First-principles data

- Ca3Au2Si3 [Cmcm]: r2SCAN interband ε2 (3 eV) 9.8, interband ε2 (5 eV) 6.9
- simple cubic arsenic: r2SCAN shear modulus 51.3 GPa, Young's modulus 128 GPa, Poisson ratio 0.25, density 6.28 g/cm³, hydrostatic bulk modulus 86.4 GPa, universal anisotropy index 1.1; vs observed: As (R-3m): Young's modulus = 75.8 GPa, bulk modulus = 63.1 GPa (298 K); As (phase not stated): density = 5.72 g/cm³ (293 K, one allotrope, not named)
- TlMgBr2Cl [P4/mmm]: r²SCAN+rVV10 calculated band gap 3.76 eV
- BaSr2CaCu [P4/mmm]: r2SCAN states at the Fermi level 0.90 per eV per atom
- MnRh6Pd [P4/mmm]: r2SCAN elastic constant (C11) 339 GPa, elastic constant (C12) 185 GPa, elastic constant (C13) 180 GPa, elastic constant (C33) 341 GPa, elastic constant (C44) 151 GPa, elastic constant (C66) 149 GPa
- Cs3Al2Bi3 [P2_1/m]: r²SCAN+rVV10 shifted to the HSE06 gap refractive index at long wavelengths 3.11, electronic permittivity 9.64, refractive index at 589 nm 3.80, birefringence at long wavelengths 0.319, birefringence at 589 nm 0.672, onset of direct absorption at 1 per μm 1.10 eV
- FeTc2O8 [C2/m]: r²SCAN+rVV10 mean Bader basin volume (Fe) 7.9 Å³, mean Bader basin volume (Tc) 10.9 Å³, mean Bader basin volume (O) 15.8 Å³
- C13H16N2O3Pd [P-1]: r²SCAN+rVV10 formation energy -0.23 eV/atom
- Ba4Ga2Te2S5 [P4/mbm]: r²SCAN+rVV10 calculated least direct gap with spin-orbit coupling 2.24 eV
- ordered BaGa1.5Al0.5 [Fmmm]: r2SCAN nearest neighbours (Ga–Ga) 2.54 Å, nearest neighbours (Ga–Al) 2.58 Å, nearest neighbours (Ba–Ga) 3.61 Å, nearest neighbours (Ba–Al) 3.64 Å
- B-type scandium oxide [C2/m]: GW (G0W0 from r²SCAN) calculated least direct gap 6.20 eV, quasiparticle weight at valence top 0.77, quasiparticle weight at conduction bottom 0.80; vs observed: Sc2O3 (Ia-3): band gap = 6.3 eV
- Y3Zn7Ga4 [C2/m]: r2SCAN width of hyperbolic range 0.00 eV, mean interband ε2 from 800 to 2500 nm 42
- Y3Cu8Zn3 [Immm]: r2SCAN absorption of a small sphere in water (400 to 700 nm) 23 μm²/μm³, absorption of a small sphere in water (700 to 1350 nm) 3.6 μm²/μm³
- Sc2Ir5GeSi2 [P4/mbm]: r2SCAN permittivity at 633 nm (ε1) 9.6, permittivity at 633 nm (ε2) 14
- Y3CoGe7 [Amm2]: r2SCAN plasma frequency 3.71 eV, rms Fermi velocity 5.50 ×10⁵ m/s, resistivity times mean free path 21.3 ×10⁻¹⁶ Ω m², lowest plasma frequency 2.02 eV, highest plasma frequency 4.48 eV, resistivity times mean free path along best axis 15.1 ×10⁻¹⁶ Ω m²
- V2Ru2SbAs [Pm]: r²SCAN shifted to the HSE06 gap refractive index at long wavelengths 4.66, electronic permittivity 21.7, refractive index at 589 nm 6.23, birefringence at long wavelengths 0.020, birefringence at 589 nm 0.157, onset of direct absorption at 1 per μm 1.60 eV
- RbMnNpO6 [P312]: r²SCAN+U other spins edge below the valence band top 0.32 eV, other spins edge above the conduction band bottom 0.09 eV
- SrAuScS3 [Pnma]: r2SCAN electron mass (along b) 0.35 m_e, electron mass (along a) 0.70 m_e, electron mass (along c) 2.0 m_e
- Mg4Pd2Ag3 [P-3m1]: r2SCAN volume 16.9 Å³/atom
- potassium europium double molybdate [P-1]: r2SCAN effective density of valence states at 300 K 4.1e+20 per cm³, distance to the next valence band of its spin 0.00 eV, distance to the valence top of the other spin 0.08 eV
- SrMg4Al [Pmma]: r2SCAN mean Bader charge (Sr) 1.24 e, mean Bader charge (Mg) 0.64 e, mean Bader charge (Al) -3.80 e
- La2CS [R-3m]: r2SCAN interband ε2 (0.5 eV) 9.5, interband ε2 (0.75 eV) 8.9, interband ε2 (1 eV) 7.9, interband ε2 (1.25 eV) 7.2, interband ε2 (1.5 eV) 6.8, interband ε2 (2 eV) 5.7
- SrTe2O5 [P21/c]: r2SCAN bulk over shear modulus 1.90, longitudinal sound speed 3.01 km/s, transverse sound speed 1.68 km/s, mean sound speed 1.87 km/s, Debye temperature 209 K, minimum lattice thermal conductivity 0.50 W/(m K)
- Ba2CaSb2 [Ibam]: r²SCAN+rVV10 quadrupole coupling size (Ca) 1.55 MHz, highest NQR line (Ca) 0.330 MHz, field gradient Vzz (Sb) 3.40 ×10²¹ V/m², field gradient's asymmetry (Sb) 0.90, quadrupole coupling size (Sb) 44.7 MHz, highest NQR line (Sb) 12.0 MHz
- RaPdF6 [R-3m]: r²SCAN shifted to the HSE06 gap refractive index at 589 nm (across c) 1.72, refractive index at 589 nm (along c) 1.76
- BaMgSiSe4 [P2_1/m]: r²SCAN+rVV10 shifted to the HSE06 gap refractive index at 589 nm (along b) 2.48, refractive index at 589 nm (at 6° from a) 2.48, refractive index at 589 nm (nearly perpendicular to the ab plane) 2.54
- MgV2Se4 [C2/m]: r2SCAN volume 20.6 Å³/atom
- Ba3Au [P4/mmm]: r2SCAN formation energy -0.40 eV/atom
- CsCaErCl6 [P312]: r²SCAN+rVV10 distance to the next valence band 0.00 eV
- TiNiSi-type LaPtSn [Pnma]: r2SCAN shear modulus 37.0 GPa, Young's modulus 98.7 GPa, Poisson ratio 0.33, density 10.4 g/cm³, hydrostatic bulk modulus 98.1 GPa, universal anisotropy index 0.31
- C17H14N2O [P-1]: r²SCAN+rVV10 shear modulus 3.8 GPa, Young's modulus 10.4 GPa, Poisson ratio 0.36, density 1.35 g/cm³, hydrostatic bulk modulus 11.6 GPa, universal anisotropy index 2.5
- Ir2CrGa [I4/mmm]: r2SCAN states at the Fermi level 0.28 per eV per atom